crystal	symmetry	system	method	remark	average volume per atom [Å3/atom]	measured
CoNi2Cu3	Pmmm	-3% uniaxial strain along [010]	EAM (force field)	-	11.4	-
Sr2LaTaN4	#12	-	MACE-MPA-0 (machine-learned potential)	-	15.8	-
Mg3ZnO4	C2/m	C2/m order with 42% unlike pairs	RPBE	-	10.2	-
Cu2CdZnO4	#6	-	PBE	-	13.1	-
SnPb3SSe2Te	#25	-	PBEsol	-	28.4	-
WMoS4	P-6m2	-	SevenNet-l3i5+D3(BJ) (machine-learned potential)	-	17.5	-
layered perovskite Sr2MoO4	I4/mmm	-	PET-OMAD-S (machine-learned potential)	-	13.7	-
Li2O	#225	(110) biaxial strain, ε = +3.6%	PBEsol	-	8.5	unstrained Li2O (Fm-3m): volume = 8.22 Å³/atom (diffraction)
Rb3NbO8	I-42m	-0.5% biaxial strain in the (100) plane	MACE-MPA-0 (machine-learned potential)	-	17.6	-
MnAu	#221	-	CHGNet 0.3.0 (machine-learned potential)	not the ground state	16.7	-
pyrite-type PdS2	Pa-3	-	PET-OMat-S (machine-learned potential)	-	17.6	PdS2 (Pbca): volume = 18.99 Å³/atom (diffraction)
InGaAlP3	#156	-	LDA	-	21.5	-